## Mg4Ag4Bi3Sb (space group I4mm)
HSE06 results
volume: 23.3 Å3/atom

## Ba2BiBr (space group R-3m), at the lattice parameters of Ba2BiI
PBEsol results
stiffness matrix element C33: 19.34 GPa
stiffness matrix element C44: 8.47 GPa
polycrystalline Poisson's ratio ν (Hill average): 0.249
speed of sound (longitudinal, polycrystalline): 2.280 km s⁻¹
vt (polycrystal): 1.319 km s⁻¹
elastic Debye temperature θD: 122.8 K

## Nb5VRhNi (space group Pmm2)
r2SCAN results
DOS within ~0.2 eV of EF: 0.853 states/eV per atom

## Y3Ir (space group Cmcm), at 2 GPa
LDA results
DOS within ~0.2 eV of EF: 1.154 states/eV per atom

## Ba3In2As2P2 (space group Cm), under biaxial strain of -1.5% in the (001) plane
GW (G0W0 from r2SCAN) results
computed E_gap: 0.64 eV

## PbReF6 (space group R-3m)
PBEsol results
volume: 13.8 Å3/atom

## ordered Sn1.5Ge3.5C3 (space group R3m)
r2SCAN results
volume: 16.2 Å3/atom

## TaTi3P4 (space group C2)
r2SCAN results
min. P–1NN distance: 2.490 Å
first-shell P bond distance (max.): 2.556 Å

## HfNi4Li (space group F-43m)
r2SCAN+rVV10 results
DOS within ~0.2 eV of EF: 0.802 states/eV per atom

## 8H-ZnS, under biaxial strain of +1.2% in the (11-20) plane
Stillinger-Weber (force field) results
volume: 20.0 Å3/atom
experiment: unstrained ZnS (8-layer polytype, P63mc): volume 19.71 Å³/atom (diffraction)

## HfW2S8 (space group P-3m1)
MS0 results
remark: doubtful: it includes the strain energy of another functional's geometry
heat of formation: -0.44 eV/atom

## VNi2 (space group I4/mmm)
PBEsol results
remark: without LO-TO splitting
highest Γ-point phonon frequency: 279 1/cm

## Y3PdNiCuGa3 (space group P-6)
SevenNet-0 (machine-learned potential) results
remark: doubtful: it relaxed to a cell whose proportions differ from the given one's by over 8%; without LO-TO splitting
highest Γ-point phonon frequency: 173 1/cm

## 3R-InAgO2
SCAN results
hole effective mass (harmonic mean over directions): 1.267 mₑ

## ZrMo3Se2Te6 (space group P3m1)
revTPSS results
computed E_gap: 0.00 eV

## LaCoH5 (space group Immm), at p = 8 GPa
HSE06 results
remark: doubtful: the k-mesh, or the interpolation on it, may be too coarse
DOS within ~0.2 eV of EF: 0.051 states/eV per atom